Computed values

formula, space group, functional, remark, result, lab value
α-cobalt(II) iodide, "P-3m1, trigonal", vdW-DF3-opt2, -, μ_spin(Co) 1.12 μ_B, -
thorium oxytelluride, "P4/nmm, tetragonal", HSEsol, -, theoretical minimum direct band gap 0.64 eV, "optical gap 1.45 eV (at an unstated temperature, by optical absorption, on a single crystal)"
KBiSe2, "R-3m, rhombohedral", revTPSS, -, volume per atom 30.5 A^3/atom, "volume 30.22 Å³/atom (298 K, diffraction)"
zinc-blende ZnSe, "F-43m, cubic", B3LYP, -, TO phonon wavenumber at the Brillouin zone centre 190 cm-1, "zone-centre TO phonon 203 cm⁻¹ (zincblende, Raman scattering)"
Ba2YCu3O7, Pmmm, r2SCAN+rVV10, -, compression modulus 134 GPa, "bulk modulus 72.5 GPa (200 K, bulk YBCO with microcracks)"
hcp zinc, -, GGA-PBEsol, -, compression modulus 86 GPa, bulk modulus 57 GPa (298 K)
BaMn2Sb2, "I4/mmm, tetragonal", vdW-DF-cx, in its own antiferromagnetic order, magnetic moment per atom 0.00 μB per atom, -
potassium metasilicate, "P21/c, monoclinic", DFT-LDA, -, theoretical VBM–CBM gap 4.05 eV, -
CuV2S4, "Fd-3m, cubic", vdW-DF2, -, volume per atom 18.8 A^3/atom, -
A15 Ti3Ir, -, B3LYP, -, magnetic moment per atom 0.38 μB per atom, -
monoclinic germanium phosphide, "C2/m, monoclinic", BEEF-vdW, -, enthalpy of formation -0.02 eV/atom, "formation enthalpy -25.12 kJ/mol, or -0.1302 eV/atom (298 K, dissociation pressure)"
scheelite zirconium germanate, -, HSEsol, -, effective isotropic shear modulus μ 105 GPa; Young's modulus (isotropic average) 275 GPa; Poisson coefficient ν in the isotropic approximation 0.313; single-crystal elastic constant C11 449 GPa; single-crystal elastic constant C12 192 GPa; single-crystal elastic constant C13 151 GPa, -